Simulation summary

In experiments on unstrained V4O9 (Pnma), the volume is 11.76 Å³/atom (diffraction). V4O9 (Pnma) (+1% uniaxial strain along [010]) was studied in GGA-PBEsol, where its cell volume per atom equals 11.2 Å3/atom.

Y₅Rh₂O₁₂ (C2/m, No. 12) (8 GPa) was studied in MACE-MPA-0 (machine-learned potential), where its cell volume per atom equals 12.8 Å3/atom.

Within GGA-PBEsol, TaS (P6₃/mmc, No. 194) is found to have a cell volume per atom of 15.0 Å3/atom.

Within MS0, ordered Sn₀.₅Ge₀.₅C₅ (P3m1, No. 156) is found to have a cell volume per atom of 9.1 Å3/atom.

Fe₄CoCu₃B₄ (Amm2, No. 38) was studied in PET-OMat-S (machine-learned potential), where its cell volume per atom equals 9.2 Å3/atom.

LiGaCl₄ (I4̄, No. 82) was studied in GGA-PBEsol, where its cell volume per atom equals 26.6 Å3/atom.

ordered Na₂Cd₀.₅Zn₀.₅Sn (C2/m, No. 12) was studied in GGA-PBEsol, where its cell volume per atom equals 26.6 Å3/atom.

Zr₄Cu (C2/m, No. 12) was studied in r²SCAN, where its cell volume per atom equals 20.9 Å3/atom.

Within r2SCAN+D3(BJ)-ATM, NbSn₂Se₂S₄ (C2/m, No. 12) (+1.5% biaxial strain parallel to (001)) is found to have a cell volume per atom of 24.2 Å3/atom.

TaV₂CrN₄ (R3m, No. 160) was studied in PET-OMat-S (machine-learned potential), where its cell volume per atom equals 9.3 Å3/atom.

As measured, unstrained AuSn (P63/mmc) has a volume of 22.35 Å³/atom (diffraction). Within r²SCAN, delta-AuSn (P6₃/mmc, No. 194) (ε_[0001] = +0.75%, uniaxial) is found to have a cell volume per atom of 23.1 Å3/atom.

Tl2Se (P-3m1) was studied in r2SCAN+rVV10, where its cell volume per atom equals 31.6 Å3/atom.

Within rVV10, ordered Ta₀.₅Nb₀.₅S₂ (P3̄m1, No. 164) (+2% biaxial strain parallel to (0001)) is found to have a cell volume per atom of 20.4 Å3/atom.

Pb₂CdSnTe₄ (Imm2, No. 44) was studied in r²SCAN, where its cell volume per atom equals 32.7 Å3/atom.

Ge4SPoTe2 (Fmm2) was studied in GGA-PBEsol, where its cell volume per atom equals 25.6 Å3/atom.

MgCdPbHgSe₄ (I4̄, No. 82) was studied in vdW-DF2, where its cell volume per atom equals 34.2 Å3/atom.

Measurements on unstrained ZnO (P63mc) find a volume of 11.90 Å³/atom (298 K, diffraction). ZnO (R3m, No. 160) (-3% biaxial strain parallel to (101̄0)) was studied in CHGNet 0.3.0 (machine-learned potential), where its cell volume per atom equals 12.1 Å3/atom.

MoCo2Pt (I4/mmm) (at 5 GPa) was studied in GGA-PBEsol, where its cell volume per atom equals 12.4 Å3/atom.

Hg₂MgO₃ (Cmc2₁, No. 36) was studied in SevenNet-l3i5 (machine-learned potential), where its cell volume per atom equals 16.2 Å3/atom.

Cr₆FeCoB₄ (Amm2, No. 38) (+0.8% biaxial strain parallel to (001)) was studied in GGA-PBEsol, where its cell volume per atom equals 9.0 Å3/atom.

Within PET-OMat-S (machine-learned potential), In2GeS4 (I-4m2) (at 4 GPa) is found to have a cell volume per atom of 20.9 Å3/atom.

Experimentally, YNbO4 (C2/c) has a volume of 12.22 Å³/atom (diffraction). tetragonal YNbO₄ was studied in r²SCAN, where its cell volume per atom equals 12.4 Å3/atom.

In experiments on InS (Pnnm), the volume is 23.29 Å³/atom (diffraction). Within HSE06+D3, InS (P-3m1) is found to have a cell volume per atom of 26.9 Å3/atom.

Sc₄Ru₃Pd (Cmmm, No. 65) was studied in PET-MAD-S 1.6 (machine-learned potential), where its cell volume per atom equals 16.6 Å3/atom.